Computed values

Formula & Space group & Case & Method & Remark & Result & experiment \\
\hline
FeCo₄ & I4/mmm & uniaxial [100] strain of +1% & PBEsol & - & length of lattice vector c 17.42 Å; theoretical density 9.143 g/cm³; mean nearest-neighbor separation 2.425 Å; shortest center-to-vertex distance in the Co coordination polyhedron 2.418 Å; d_max from Co to its first coordination shell 2.509 Å; mean transverse strain ε_trans -0.280 % & - \\
Sc₂BiAlO₆ & R3 & - & PBEsol & - & mh* (harmonic average over directions) 2.608 m0 & - \\
PbSnP₂ & R3m & +1.5% isotropic strain within the (0001) plane & LDA & - & volume per atom 30.4 Å³/atom & - \\
orthorhombic tridymite (silica) & C222₁ & uniaxial [010] strain of +2% & PBE & doubtful & mh* (harmonic average over directions) 2.748 m0 & - \\
Ba₃HfZr₂O₉ & Cmmm & - & HSE06@PBE & - & computed Eg (direct) 5.315 eV & - \\
Li₂PtGa & F-43m & - & PBEsol & - & lattice parameter along the a axis 5.985 Å; theoretical density 8.633 g/cm³; mean nearest-neighbor separation 2.592 Å & a = 6.069 Å (diffraction) \\
BaSrTi2O6 & Amm2 & -3% uniaxial strain along [001] & PET-OMAD-S+D3(BJ) (machine-learned potential) & - & energy difference ΔE with respect to the unstrained lattice 9.225 meV per atom; stress along the uniaxial loading direction (positive for tension) -8.879 GPa & - \\
Ba₂RuPbO₆ & P4/mmm & - & PBEsol & - & bulk modulus B 110 GPa & - \\
InGaSeTe & P3m1 & - & PBEsol+D3 & doubtful: the gap is so narrow that the bands may be crossed or inverted & computed Eg (direct) 0.142 eV & - \\
MoSeTe & P-3m1 & (0001) biaxial strain, ε∥ = -3.6%, ε⊥ = 0 & HSE06@PBE & - & computed Eg (direct) 1.534 eV & - \\
NbTi₂W₃N₆ & P3m1 & - & PET-OMAD-S (machine-learned potential) & - & lowest q = 0 optical phonon frequency ν_opt (minus sign if imaginary) 70.91 cm^-1 & - \\
HfPtS₂Se₂ & P2/m & - & MACE-MPA-0+D3(BJ) (machine-learned potential) & - & isotropic shear modulus μ (Hill approximation) 21.19 GPa; Hill-averaged Young's modulus 53.95 GPa; isotropic Poisson ratio (VRH) 0.273 & - \\
Pb₂TiSnO₆ & P4mm & -3.6% [001] uniaxial strain, lateral dimensions fixed & LDA & - & computed Eg (direct) 2.545 eV & - \\
AsSbSe₃ & R3m & - & PBE+D3(BJ) & - & elastic stiffness coefficient c33 49.11 GPa; elastic stiffness coefficient c44 31.12 GPa; isotropic Poisson ratio (VRH) 0.229 & - \\
NaFeTaO4 & P4322 & - & PBE+U & - & volume per atom 12.7 Å³/atom & - \\
MgZnHf₂O₆ & R3 & -2.4% isotropic strain within the (0001) plane & r²SCAN & - & CBM effective mass 1.58 m0 & - \\
LiZnP & F-43m & +1% uniaxial strain along [001] & PBE & - & static dielectric constant κ 16.4 & unstrained LiZnP (zincblende, F-43m): static permittivity = 9.6 \\
rock salt rubidium chloride & - & - & LAK & - & volume per atom 35.3 Å³/atom & volume = 35.60 Å³/atom (diffraction) \\
BeCd₂ & Amm2 & - & PET-MAD-S 1.6 (machine-learned potential) & - & bulk modulus B 56 GPa & - \\
cobalt(II) telluride & P6₃/mmc & - & PET-OMat-S (machine-learned potential) & - & lowest q = 0 optical phonon frequency ν_opt (minus sign if imaginary) 94.28 cm^-1 & - \\
TiMo₄Cr₃N₈ & P3m1 & -1.5% isotropic strain within the (0001) plane & r²SCAN & - & density of states N(E) averaged over approximately EF ± 0.4 eV 0.506 states/eV per atom; energy difference ΔE with respect to the unstrained lattice 9.621 meV per atom; mean in-plane stress (negative in compression) -11.10 GPa & - \\
SiGa & I-4m2 & - & r²SCAN & doubtful: it includes the strain energy of another functional's geometry & formation energy 0.38 eV per atom & - \\
WGeSi & I4mm & under 6 GPa pressure & PBEsol+SOC & - & computed bandgap energy 0.00 eV & - \\
Hg₂GaAlO₄ & P-3m1 & - & PBEsol & - & volume per atom 12.6 Å³/atom & - \\
Na₆ZnCd₂ & C2/m & - & PBEsol & - & density of states N(E) averaged over approximately EF ± 0.2 eV 0.485 states/eV per atom & - \\
Sr₂Mn₇F₁₈ & P-1 & - & PBE+U & - & computed gap between occupied and unoccupied bands at the sampled k-points (may overestimate the band gap, reported as 0 below 0.1 eV) 3.67 eV & - \\
hafnium silicate & P-42₁m & under 10 GPa pressure & WC & - & mh* (harmonic average over directions) 2.091 m0 & - \\
Rb2AuInI6 & P4/mmm & - & PBE & - & formation energy -0.90 eV per atom & - \\
GaAlAsSb & P3m1 & uniaxial [1-100] strain of -1% & PBE & - & computed bandgap energy 0.00 eV & - \\
AuAgIn3 & C2 & - & r²SCAN & - & density of states N(E) averaged over approximately EF ± 0.2 eV 0.377 states/eV per atom & - \\
cadmium oxide & - & 2D sheet, using the SnO cell parameters & PBEsol & - & computed Eg (direct) 0.451 eV & - \\
KSr2AsBr2 & P-6m2 & - & PET-MAD-S 1.6 (machine-learned potential) & without LO-TO splitting & highest Γ-point phonon frequency 192 cm^-1 & - \\